{"formula": "L10 MnRh", "sg": "P4/mmm, No. 123", "xc": "DFT-PBEsol", "volume [Å³ per atom]": 12.7, "expt.": "volume 13.75 Å³/atom (diffraction)"}
{"formula": "GaN5SiTi2", "sg": "I41/amd, No. 141", "xc": "DFT (r2SCAN)", "volume [Å³ per atom]": 10.3}
{"formula": "FeNbO4", "sg": "C2/m, No. 12", "xc": "DFT (r2SCAN)", "volume [Å³ per atom]": 12.7, "expt.": "volume 12.11 Å³/atom (diffraction)"}
{"formula": "V2C", "sg": "P-3m1", "xc": "DFT (r2SCAN)", "volume [Å³ per atom]": 10.8, "expt.": "V2C (Pbcn): volume 10.99 Å³/atom (diffraction)"}
{"formula": "O5Y2Zn2", "sg": "C2/c, No. 15", "xc": "DFT (r2SCAN)", "volume [Å³ per atom]": 14.2}
{"formula": "Al2Mg2Mn", "sg": "I4/mmm, No. 139", "xc": "DFT (r2SCAN)", "volume [Å³ per atom]": 17.4}
{"formula": "Zn2OS", "sg": "R3m", "xc": "r2SCAN+rVV10", "volume [Å³ per atom]": 15.3}
{"formula": "Bi2O4Sn", "sg": "P1, No. 1", "xc": "r2SCAN+rVV10", "volume [Å³ per atom]": 17.5}
{"formula": "B6P", "sg": "Cmcm, No. 63", "xc": "DFT (r2SCAN)", "volume [Å³ per atom]": 8.7}
{"formula": "Mg3ScN3", "sg": "P2/m", "xc": "DFT (r2SCAN)", "volume [Å³ per atom]": 13.0}
{"formula": "BF4Hg3I2O2", "sg": "P21/c, No. 14", "xc": "r2SCAN+rVV10", "volume [Å³ per atom]": 19.5}
{"formula": "CoGa2O5", "sg": "P-1, No. 2", "xc": "r2SCAN+U", "volume [Å³ per atom]": 10.2}
{"formula": "CdO5Zn4", "sg": "P21, No. 4", "xc": "DFT (r2SCAN)", "volume [Å³ per atom]": 12.6}
{"formula": "BeGeTe6W2", "sg": "P-1, No. 2", "xc": "r2SCAN+rVV10", "volume [Å³ per atom]": 27.2}
{"formula": "BiF7Ru", "sg": "Pnma, No. 62", "xc": "r2SCAN+rVV10", "volume [Å³ per atom]": 13.3}
{"formula": "MnS3Sr2", "sg": "Pnma, No. 62", "xc": "DFT (r2SCAN)", "volume [Å³ per atom]": 24.1}
{"formula": "GeWO5", "sg": "I4/mmm", "xc": "r2SCAN+rVV10", "volume [Å³ per atom]": 14.3}
{"formula": "Hf3LiLuO16Si4", "sg": "P1, No. 1", "xc": "PBE0", "volume [Å³ per atom]": 10.8}
{"formula": "CrF8V", "sg": "P21/c, No. 14", "xc": "r2SCAN+U+rVV10", "volume [Å³ per atom]": 13.0}
{"formula": "AsNi3Ti3", "sg": "P1, No. 1", "case": "no spin", "xc": "DFT (r2SCAN)", "volume [Å³ per atom]": 13.5}
{"formula": "CdSe2TeZn2", "sg": "Cc, No. 9", "xc": "r2SCAN+rVV10", "volume [Å³ per atom]": 26.0}
{"formula": "BIn6", "sg": "Pm, No. 6", "xc": "DFT (r2SCAN)", "volume [Å³ per atom]": 24.0}
{"formula": "Y2Ir3In", "sg": "R-3m", "xc": "DFT (r2SCAN)", "volume [Å³ per atom]": 19.1}
{"formula": "FeO6SnTi", "sg": "P42nm, No. 102", "xc": "r2SCAN+U+rVV10", "volume [Å³ per atom]": 10.9}
{"formula": "Al3Ge3Ni", "sg": "R-3m, No. 166", "xc": "DFT (r2SCAN)", "volume [Å³ per atom]": 19.1}
{"formula": "LiO15V6", "sg": "Cm, No. 8", "xc": "DFT (r2SCAN)", "volume [Å³ per atom]": 12.1}
{"formula": "Zn2S3", "sg": "P-6m2", "xc": "r2SCAN+rVV10", "volume [Å³ per atom]": 17.6}
{"formula": "Hf3P4", "sg": "Pm, No. 6", "xc": "r2SCAN+rVV10", "volume [Å³ per atom]": 17.3}
{"formula": "Ca2Cu3Mn3Tc8O24", "sg": "Pmmm", "xc": "r2SCAN+U", "volume [Å³ per atom]": 10.8}
{"formula": "CuNi3Te8V4", "sg": "Pm, No. 6", "xc": "r2SCAN+rVV10", "volume [Å³ per atom]": 22.4}
{"formula": "As2FePdSe2", "sg": "P21, No. 4", "xc": "DFT (r2SCAN)", "volume [Å³ per atom]": 17.1}
{"formula": "Mg15Mo4O21", "sg": "P63/mcm, No. 193", "xc": "r2SCAN+U", "volume [Å³ per atom]": 10.1}